Relaxed structures from a DFT study of cubic ZnS (F-43m) with In on 3.12% of the Zn sites (8.0×10²⁰ cm⁻³); periodic array of neutral dopants, at the undoped r2SCAN lattice

They can include metastable forms, forms that only their symmetry keeps from distorting, and reference structures, such as a clean host or a free molecule. Many lattices were held, and may come from another functional.

A doped cell (1 In, 32 S and 31 Zn atoms, net moment 0.9 μB), relaxed in r2SCAN on the undoped crystal's lattice:
64
Lattice="10.7802 0 0 0 10.7802 0 0 0 10.7802" pbc="T T T"
In 0.002 0 0.003
Zn 5.392 0.001 0.002
Zn 8.039 2.746 0.008
Zn 0.002 5.391 0.002
Zn 5.392 5.391 0.002
Zn 2.746 8.039 0.007
S 6.738 1.351 1.351
S 9.433 4.046 1.352
S 4.069 4.068 1.361
S 1.352 6.737 1.351
S 6.715 6.714 1.361
S 4.047 9.432 1.352
S 1.503 1.502 1.501
S 9.281 9.28 1.504
Zn 8.038 0.008 2.746
Zn 5.394 2.7 2.7
Zn 10.777 2.745 2.745
Zn 2.701 5.393 2.7
Zn 8.084 5.39 2.7
Zn 0.009 8.038 2.746
Zn 5.391 8.083 2.7
Zn 2.746 10.776 2.745
S 9.433 1.352 4.046
S 6.739 4.045 4.045
S 4.046 6.738 4.045
S 1.352 9.432 4.046
S 4.07 1.36 4.069
S 1.361 4.069 4.069
S 9.424 6.714 4.069
S 6.715 9.423 4.069
Zn 0.002 0.001 5.391
Zn 5.392 0.001 5.392
Zn 2.701 2.7 5.393
Zn 8.084 2.7 5.39
Zn 0.002 5.391 5.392
Zn 5.393 5.392 5.392
Zn 2.701 8.083 5.39
Zn 8.084 8.083 5.393
S 1.352 1.351 6.737
S 6.716 1.361 6.715
S 4.046 4.045 6.738
S 9.424 4.068 6.715
S 1.362 6.715 6.715
S 6.74 6.739 6.739
S 4.069 9.423 6.715
S 9.433 9.432 6.737
Zn 2.746 0.008 8.039
Zn 0.009 2.746 8.038
Zn 10.777 8.038 8.039
Zn 8.039 10.776 8.038
Zn 5.391 2.7 8.083
Zn 2.701 5.39 8.083
Zn 8.084 5.393 8.083
Zn 5.393 8.083 8.083
S 9.284 1.501 9.282
S 1.502 9.283 9.282
S 4.047 1.352 9.433
S 1.352 4.046 9.433
S 6.716 4.069 9.423
S 4.069 6.715 9.423
S 9.433 6.737 9.433
S 6.738 9.432 9.433
Zn 2.745 2.744 10.776
Zn 8.038 8.038 10.776
